First-principles data

* tetragonal scheelite VBiO₄: r2SCANh average volume per atom 12.6 Å³ per atom; vs experiment: VBiO4 (Pbcn): volume 13.44 Å³/atom (diffraction)
* orthorhombic NbIBr₃(103) slab (Immm): r2SCAN+rVV10 γ_surf 0.21 J/m2
* orthorhombic Hg₅Ac₂ (Ibam): r²SCAN bulk modulus K 53 GPa
* cubic GaAcO₃ (Pm-3m): AMSET (on r2SCAN's bands) electron mobility in the photodiode 127.7 cm2/V·s, μ_h (photodiode) 6.3 cm2/V·s
* cubic PtCo₇(211) slab (Fm-3m): r²SCAN γ_surf 2.41 J/m2
* LaCrTeO6 (P-31c): HSE06 calculated minimum vertical gap between the valence and conduction bands 4.57 eV, calculated band-gap energy (incl. SOC) 4.46 eV
* orthorhombic AlZn₂Cu₃ (Cmmm): r2SCAN with the coupling to phonons γ (r2SCAN) 3.65 mJ/(mol K²)
* calcite-type ScBO₃ (R-3c): r²SCAN κ_ph,a (300 K, r2SCAN BTE) 18.34 W/m-K, b-axis lattice thermal conductivity at room temperature from the Boltzmann transport equation with r2SCAN 18.34 W/m-K, lattice contribution to the c-axis thermal conductivity at room temperature from Boltzmann transport theory at the r2SCAN level 17.13 W/m-K, Λ_50 at room temperature (phonon BTE, r2SCAN) 33.0 nm, mean κ_lat at room temperature with no phonon–isotope scattering (r2SCAN phonon BTE) 18.13 W/m-K, fractional four-phonon contribution to the inverse lifetime of heat-carrying phonons at room temperature from Boltzmann transport theory at the r2SCAN level 4.7 %; vs experiment: thermal conductivity 23 W/(m K) (along c, 300 K, absolute steady-state longitudinal heat flow)
* orthorhombic GaSm₃O₆ (Cmc2₁): Boltzmann equation in r2SCAN fractional contribution of intermode tunnelling to κ_ph at room temperature from the phonon Boltzmann equation in r2SCAN 6.80 %, r2SCAN Boltzmann-transport lattice thermal conductivity anisotropy (highest/lowest direction) at room temperature 1.48, minimum over directions of the lattice thermal conductivity κ_l at room temperature from r2SCAN Boltzmann transport 4.21 W/m-K, average phonon linewidth-to-frequency ratio at room temperature from the Boltzmann transport equation with r2SCAN 1.98 %, orientationally averaged κ_lat at room temperature from r2SCAN 5.11 W/m-K
* monoclinic Ti₅BaO₁₁ (P2₁/c): r2SCANh calculated minimum vertical gap between the valence and conduction bands 4.04 eV, calculated band-gap energy (incl. SOC) 4.04 eV, theoretical density 4.59 g/cm³, energy above the convex hull of competing phases 2 meV/atom; vs experiment: density 4.58 g/cm³ (monoclinic, calculated from crystal data)
* tetragonal Al₂ZnHf(101) slab (P4/mmm): r2SCAN+rVV10 γ_surf 2.09 J/m2
* wadeite-type TiRb₂Si₃O₉, temperature: 300, mass of: Ti, mass: 178.5: Boltzmann equation in the hybrid HSE06, with Ti's mass set to 178.5 wave-like tunneling fraction of κ_L at room temperature from the HSE06 Boltzmann transport equation with one element's atomic mass altered 15.98 %, Γ_4ph/Γ_total of heat-carrying modes (300 K, BTE, HSE06, modified mass for one element) 12.3 %, MFP above which phonons carry half of the heat at room temperature (HSE06 Boltzmann transport, mass of one element altered) 31.8 nm, a-axis phonon thermal conductivity κ_ph at room temperature from HSE06 Boltzmann transport with one element's mass artificially changed 2.15 W/m-K, lattice thermal conductivity along the b axis at room temperature from the Boltzmann transport equation in HSE06 with the atomic mass of one element changed 2.15 W/m-K, c-axis lattice thermal conductivity κ_l at room temperature from Boltzmann transport with the HSE06 hybrid functional and a modified mass for one element 2.92 W/m-K